optPBE-vdW predicts that rhombohedral Al4Co2Ni in R-3m, rhombohedral has a cell volume per atom of 13.1 Å^3/atom.
SevenNet-0 (machine-learned potential) predicts that rhombohedral La2O6PbZr in R3, rhombohedral (remark: without LO-TO splitting) has a highest phonon wavenumber at q = 0 (without LO–TO splitting) of 580 cm-1.
SevenNet-l3i5 (machine-learned potential) predicts that monoclinic Li2O3Ta in C2/m, monoclinic (C2/m atomic arrangement) has an E_form of -2.35 eV per atom.
PBEsol+DMFT predicts that HfFeCoSi in P4222 has a calculated bandgap of 0.00 eV.
MACE-MPA-0 (machine-learned potential) predicts that orthorhombic BiTh in Imma, orthorhombic has a VRH shear modulus G of 15.16 GPa, an E_VRH of 42.31 GPa, a largest normal-mode wavenumber at the simulation cell's Brillouin-zone center of 108.0 cm-1, a Poisson's ratio (Voigt–Reuss–Hill average) of 0.396, a speed of sound (longitudinal, polycrystalline) of 2.696 km s⁻¹ and a polycrystalline transverse sound velocity of 1.119 km s⁻¹.
PBEsol+D3+SOC gives tetragonal Cu2GeP2 in I-42d, tetragonal (same cell size and shape as Cu2SiP2) an average DOS within approximately ±0.2 eV of the Fermi level of 0.042 states/eV per atom.
MS-PBEl gives tetragonal Fe4Hf3Zr in P4/mmm, tetragonal (sheared by +1.12% between the [110] and [001] axes) an average DOS within approximately ±0.2 eV of the Fermi level of 0.178 states/eV per atom.
r2SCAN+rVV10 gives rhombohedral S5SeSn3 in R3, rhombohedral an E_form of -0.55 eV per atom.
HSE06 predicts that tetragonal AgAu2Sb in P4/mmm, tetragonal (same cell size and shape as Pd2AgSb) has an average DOS within approximately ±0.2 eV of the Fermi level of 0.224 states/eV per atom, an average Fermi velocity of 12.50 10⁵ m/s, an elastic constant C11 of 237.3 GPa, an elastic constant C12 of 141.1 GPa, an elastic constant C13 of 209.7 GPa and an elastic constant C33 of 206.0 GPa.
r2SCAN gives trigonal CrF6Tl2 in P-3m1, trigonal (remark: without LO-TO splitting) a highest phonon wavenumber at q = 0 (without LO–TO splitting) of 571 cm-1.
PBEsol gives cubic AgS8Sc5 in F-43m, cubic an incompressibility of 78 GPa.
HSE06+D3(BJ) gives triclinic AlBrF in P-1, triclinic a calculated bandgap of 4.13 eV.
SevenNet-0 (machine-learned potential) predicts that cubic P4Se8Si in F-43m, cubic has a frequency of the lowest Γ-point optical mode (negative values denote imaginary frequencies) of -98.08 cm-1.
SCAN gives orthorhombic As2In3N in Imm2, orthorhombic a calculated bandgap of 0.00 eV.
PBEsol predicts that rhombohedral Br6CoRh in R-3, rhombohedral has an E_form of -0.43 eV per atom.
SCAN+rVV10 predicts that rhombohedral KS2Sm in R-3m, rhombohedral has an E_form of -2.06 eV per atom.
PET-MAD-S 1.6 (machine-learned potential) gives cubic BC3Hf4 in Pm-3m, cubic (under uniaxial strain of +2.4% in the [111] direction, other dimensions fixed) an E(ε) − E(0) of 8.571 meV/atom and an applied uniaxial stress (σ > 0 for tension) of 8.955 GPa.
MACE-MPA-0 (machine-learned potential) gives tetragonal CoTa5 in P4/mmm, tetragonal an elastic constant C44 of 36.62 GPa, a Poisson's ratio (Voigt–Reuss–Hill average) of 0.400, a speed of sound (longitudinal, polycrystalline) of 4.091 km s⁻¹, a polycrystalline transverse sound velocity of 1.671 km s⁻¹ and a ΘD (elastic) of 219.5 K.
LDA gives orthorhombic C4H6N2Te2Ge in Pmmn, orthorhombic (1 GPa) a calculated bandgap of 2.31 eV.
PET-MAD-S 1.6 (machine-learned potential) gives CaSr4O5 in C2/m an incompressibility of 92 GPa.
r2SCAN predicts that Fe4Ni2AlGa in P-4m2 has an average DOS within approximately ±0.2 eV of the Fermi level of 0.464 states/eV per atom, a degree of spin polarisation around EF of -15.15 % and a largest on-site spin moment of 2.850 Bohr magnetons.
HISS gives tetragonal Ag4Ba2InSi3 in P-4m2, tetragonal a calculated bandgap of 0.00 eV.
PET-MAD-S 1.6 (machine-learned potential) gives trigonal Cu2P2Sn in P-3m1, trigonal an elastic constant C44 of 53.24 GPa, a Poisson's ratio (Voigt–Reuss–Hill average) of 0.313, a speed of sound (longitudinal, polycrystalline) of 4.804 km s⁻¹, a polycrystalline transverse sound velocity of 2.508 km s⁻¹ and a ΘD (elastic) of 327.2 K.
MS1 gives monoclinic NbS5Se3Sn3 in Cm, monoclinic (1 GPa) an average DOS within approximately ±0.4 eV of the Fermi level of 0.300 states/eV per atom.
TM gives tetragonal LiPdPt4Sb in P4/mmm, tetragonal a cell volume per atom of 16.1 Å^3/atom.
HSE06 gives delafossite silver aluminate in R-3m, rhombohedral (under uniaxial strain of +1.5% in the [11-20] direction, other dimensions fixed) an energy at which optical absorption first reaches 10 per micrometre of 4.235 eV, a reflectance (589 nm) of 13.21 %, an index of refraction at 589 nm of 2.142, an extinction coefficient k at 589 nm of 0.000, an index of refraction at 193 nm of 1.805 and an extinction coefficient k at 193 nm of 1.319.
r2SCAN gives TiAg2Al in P4/mmm (on the lattice of TiCu2Al) a frequency of the lowest Γ-point optical mode (negative values denote imaginary frequencies) of 138.8 cm-1.
SevenNet-0+D3(BJ) (machine-learned potential) gives TaMoReSe6 in Cm (+2.25% shear strain between [001] and [010]) an E(ε) − E(0) of 0.445 meV/atom and a shear stress σs of 0.311 GPa.
HSE12s predicts that trigonal HfMo3S6Te2 in P3m1, trigonal has a calculated bandgap of 0.00 eV.
HSE06+D3 gives monoclinic C8H8N4O2 in P2_1/c, monoclinic (1 GPa) a cell parameter a of 6.524 Å, a unit cell dimension b of 3.837 Å, a c lattice constant of 15.07 Å, a ρ_calc of 1.722 g/cm³, an average nearest-neighbour interatomic distance of 1.135 Å and a d_min(H–first shell) of 1.006 Å.
r2SCAN gives BaLuCuFeO5 in P4mm (+1.5% uniaxial strain along [110], other dimensions held) (remark: not the ground state) an average DOS within approximately ±0.2 eV of the Fermi level of 0.113 states/eV per atom, a degree of spin polarisation around EF of 33.40 %, a largest on-site spin moment of 3.993 Bohr magnetons, an E(ε) − E(0) of 2.592 meV/atom and an applied uniaxial stress (σ > 0 for tension) of 4.972 GPa.
r2SCAN+D3(BJ) gives trigonal Hf2SSe3 in P3m1, trigonal (-1% (0001) biaxial strain) a calculated bandgap of 0.63 eV. When unstrained Hf2SSe3 (alloy, P-3m1) is measured, the band gap is 1.35 eV (300 K, optical absorption edge).